## Ag5Sn in R32, +2.4% biaxial strain in the (10-10) plane
HSE12s results
volume per atom: 19.1 Å3/atom

## monoclinic RuAl in P2/m, monoclinic
GGA-PBEsol results
remark: doubtful: it relaxed to a cell whose proportions differ from the given one's by over 8%
volume per atom: 13.2 Å3/atom
lab value: RuAl (Pm-3m): volume = 13.39 Å³/atom (diffraction)

## tetragonal Sc6IrRu3Tl2 in I4mm, tetragonal
vdW-DF results
remark: doubtful: it includes the strain energy of another functional's geometry
alloy formation enthalpy from the P4/mmm parent compounds Sc3Ru2Tl and Sc3Ir2Tl: -13.09 meV/atom

## Al2SeS in P2/m
r²SCAN results
min. optical phonon freq. at Γ (imag. as negative): 64.92 cm-1